When SnSiO4 (Cmmm) (+4.5% shear strain between [001] and [010]) is calculated with rev-vdW-DF2, the directionally averaged hole effective mass (harmonic mean) is 1.546 m₀, the energy difference ΔE with respect to the unstrained lattice is 4.571 meV/atom and the shearing stress (τ) is 3.177 GPa. We ran PBE+U on rutile NiF₂ ((001) plane strained biaxially by +2.4%) and found that its volume per atom is 11.7 A^3/atom. When unstrained NiF2 (P42/mnm) is measured, the volume is 11.11 Å³/atom (diffraction). We ran PBE on BiRuO₃ (R3m) and found that its mean density of states in a window of roughly ±0.2 eV centred on E_F is 0.561 states/eV per atom, its spin polarization near the Fermi level is -3.45 % and its maximum site-projected spin moment is 0.405 μ_B. We ran PBE on MnSe (Fm3̄m) (remark: not the ground state) and found that its single-crystal elastic constant C12 is 27.81 GPa, its single-crystal elastic constant C44 is 30.74 GPa, its maximum site-projected spin moment is 4.226 μ_B, its ν_VRH is 0.240, its aggregate compressional wave velocity V_P is 4.155 km s⁻¹ and its transverse sound velocity v_t of the polycrystalline aggregate is 2.431 km s⁻¹. We ran LDA on ordered WS₁.₅Se₀.₅ (Pm) and found that its calculated minimum direct energy gap is 1.503 eV. We ran PBE on ordered Si₀.₅Ge₀.₅O₂ (Pmn2₁) (remark: without LO-TO splitting) and found that its top zone-centre optical mode is 869 cm^-1. We ran HSE06 on rutile (TiO₂) (+2% uniaxial deformation along [001]) and found that its calculated E_gap is 3.36 eV. When unstrained TiO2 (rutile, P42/mnm) is measured, the band gap is 3.0 eV. When hcp Mg (P6₃/mmc) (under biaxial strain of +2% in the (0001) plane, other dimensions fixed) is calculated with PBEsol, the ⟨d_NN⟩ is 3.169 Å, the shortest center-to-vertex distance in the Mg coordination polyhedron is 3.169 Å and the longest center-to-vertex distance in the Mg coordination polyhedron is 3.252 Å. We ran PBE on PbZnTe₂ (P3m1) and found that its directionally averaged hole effective mass (harmonic mean) is 0.479 m₀. When Co₂RuPd₂Si₅ (P4mm) is calculated with PET-OMat-S (machine-learned potential), the single-crystal elastic constant C11 is 246.6 GPa, the single-crystal elastic constant C12 is 136.0 GPa, the single-crystal elastic constant C13 is 155.4 GPa, the single-crystal elastic constant C33 is 218.3 GPa and the single-crystal elastic constant C44 is -7.62 GPa. When Mo2SeTe3 (Imm2) (+1% biaxial strain in the (010) plane) is calculated with LDA, the energy difference ΔE with respect to the unstrained lattice is 2.556 meV/atom and the direction-averaged in-plane stress σ_ip (positive for tension) is 1.725 GPa. When Ba₂SrHf₃O₉ (P3̄m1) is calculated with PW91, the calculated E_gap is 3.66 eV. We ran HSE06@PBE on BiOCl (Pnma) and found that its calculated E_gap is 4.04 eV. Experiment gives BiOCl (matlockite (PbFCl type), P4/nmm) a band gap of 3.4 eV (approximate). We ran HSE03 on YSc₄GaN₆ (Cmmm) and found that its calculated E_gap is 1.07 eV. We ran GFN1-xTB (tight binding) on HfSi₅N₈ (Pm) (remark: doubtful) and found that its electron effective mass m* is 6.01 m₀. We ran rev-vdW-DF2 on Sn₂CGe (P4̄m2) (remark: without LO-TO splitting) and found that its top zone-centre optical mode is 463 cm^-1. We ran SevenNet-l3i5 (machine-learned potential) on Ti₇CrN₈ (P3̄m1) (remark: without LO-TO splitting) and found that its top zone-centre optical mode is 624 cm^-1. When ordered Cd₀.₅Zn₀.₅O (P3m1) (at 10 gigapascals) is calculated with PBEsol, the volume per atom is 12.9 A^3/atom. We ran SevenNet-0 (machine-learned potential) on TiMo7 (P2/m) and found that its E_f is -0.10 eV per atom. We ran LDA on WPdSi (Cm) and found that its E_f is -0.16 eV per atom. When CdMnSeTe (R-3m) is calculated with PET-OMat-S (machine-learned potential) (remark: doubtful: it relaxed to a cell whose proportions differ from the given one's by over 8%), the bulk modulus is 54 GPa. When Cd₂ZnS₃ (I4̄m2) (under biaxial strain of +3% in the (001) plane, other dimensions fixed) is calculated with Stillinger-Weber (force field), the energy difference ΔE with respect to the unstrained lattice is 20.06 meV/atom and the direction-averaged in-plane stress σ_ip (positive for tension) is 4.387 GPa. We ran PBEsol on ordered MgSn₀.₂₅Ge₀.₂₅Si₀.₅O₃ (P1) ((100) plane strained biaxially by +1%) and found that its lattice parameter a is 5.440 Å, its cell parameter along the b axis is 6.924 Å, its c-axis lattice parameter is 7.021 Å, its density is 3.698 g/cm3, its ⟨d_NN⟩ is 1.777 Å and its shortest center-to-vertex distance in the Si coordination polyhedron is 1.627 Å. We ran MACE-MPA-0 (machine-learned potential) on LaScO₃ (P2₁/m) and found that its arithmetic mean of the Voigt and Reuss shear moduli is 43.82 GPa, its Hill Young's modulus E_H is 114.1 GPa, its ν_VRH is 0.302, its aggregate compressional wave velocity V_P is 5.710 km s⁻¹, its transverse sound velocity v_t of the polycrystalline aggregate is 3.043 km s⁻¹ and its Θ_D (elastic) is 399.4 K. We ran PET-OMat-S (machine-learned potential) on ZnCdHfGeO₆ (R3) and found that its volume per atom is 11.4 A^3/atom. We ran PBEsol on MgLi2In (Fm-3m) and found that its density is 3.489 g/cm3, its ⟨d_NN⟩ is 2.870 Å, its lattice parameter a is 6.629 Å and its average nearest-neighbor distance at the 8-coordinate Li site is 2.870 Å. We ran PBEsol on Cu₂ScAlO₄ (P3̄m1) and found that its lowest q = 0 optical phonon frequency ν_opt (minus sign if imaginary) is 57.06 cm^-1, its average high-frequency dielectric constant is 5.899, its n_∞ (orientational average) is 2.429 and its extraordinary minus ordinary refractive index is -0.245. When a 2D sheet of PtSe₂ (uniaxially strained in-plane by +1%, normal to a shortest lattice vector) is calculated with LDA (VWN) (remark: doubtful), the electron effective mass m* is 0.28 m₀. We ran PBE on Sr₂ScNbO₆ (I4/mmm) and found that its electron effective mass m* is 0.59 m₀. We ran GFN1-xTB (tight binding) on GaAlInP₃ (P1) and found that its total energy minus that of the P3m1 configuration in which 33% of pairs are unlike is -1.205 meV/atom. When In₃Al₃P₂As₄ (Cm) is calculated with HSE06@PBE, the calculated E_gap is 1.65 eV. When Ni (I4/mmm) is calculated with LDA (remark: doubtful), the net magnetic moment μ is 0.46 μ_B/atom. Experimentally, Ni (Fm-3m) has a saturation moment per atom of 0.6 μB (bulk).